Computed values

* Sr₆PdAg₅ (Cmmm): DFT (r2SCAN) real part of the dielectric constant at a wavelength of 633 nm -0.02, imaginary part of the dielectric constant at a wavelength of 633 nm 12
* ordered Cd₀.₂₅Zn₀.₇₅S (P4̄3m): GW (G₀W₀@r2SCAN) calculated lowest direct bandgap 3.21 eV, quasi-particle pole strength at the valence band top 0.78, Z_CBM 0.81, bandgap calculated with spin–orbit coupling (SOC) 3.20 eV, calculated Eg^dir (with SOC) 3.20 eV; vs lab value: Cd0.25Zn0.75S (alloy, P63mc): band gap 3.2 eV (film, optical absorption)
* Ca₂Rh₄GeAs₃ (P4̄m2): DFT (r2SCAN) calcium 3d density of states at the Fermi energy per eV per calcium atom 0.26, rhodium 4d density of states at the Fermi energy per eV per rhodium atom 0.47, germanium 4s density of states at the Fermi energy per eV per germanium atom 0.042, germanium 4p density of states at the Fermi energy per eV per germanium atom 0.35, arsenic 4s density of states at the Fermi energy per eV per arsenic atom 0.020, arsenic 4p density of states at the Fermi energy per eV per arsenic atom 0.30
* NiPd₂As₄ (C2/m): DFT (r2SCAN) mean atoms-in-molecules (AIM) charge on Ni 0.10 e, mean atoms-in-molecules (AIM) charge on Pd -0.09 e, mean atoms-in-molecules (AIM) charge on As 0.02 e
* Ti₆MoRu₅ (Immm): DFT (r2SCAN) Ti–Ru nearest-neighbor distance 2.64 angstrom, Ti–Mo nearest-neighbor distance 2.66 angstrom
* Y₃GaS₂ (Immm): DFT (r2SCAN) Y–S nearest-neighbor distance 2.78 angstrom, Y–Ga nearest-neighbor distance 2.84 angstrom
* BaNi₂In₉ (P6/mmm): DFT (r2SCAN) real part of the dielectric constant at a wavelength of 633 nm -14, imaginary part of the dielectric constant at a wavelength of 633 nm 26
* BiZrO₄ (P1̄): hybrid DFT (HSE06) calculated lowest direct bandgap 2.26 eV, bandgap calculated with spin–orbit coupling (SOC) 2.26 eV, calculated Eg^dir (with SOC) 2.26 eV
* EuI2 (P21/c): r2SCAN+rVV10 magnetic moment on the europium atom 6.94 Bohr magnetons
* Na₃Sn₂ClF₆ (R3̄c): r2SCAN shifted to the HSE06 gap photon energy hν at the 1 per micron onset of direct absorption 4.47 eV, calculated optical absorption onset relative to Eg 0.24 eV, photon energy hν at the 10 per micron onset of direct absorption 4.47 eV, direct-transition absorption coefficient α(589 nm) 0.00 per μm, η_max of an ideal 0.5 μm thick solar cell (direct transitions only) 0.0 %
* Sr₄GeP (P4/mmm): DFT (r2SCAN) bulk modulus 34 GPa
* cubic perovskite LaCuO₃: hybrid DFT (HSE06) largest magnitude of the magnetisation integrated over one Cu-centred atomic sphere 0.98 Bohr magnetons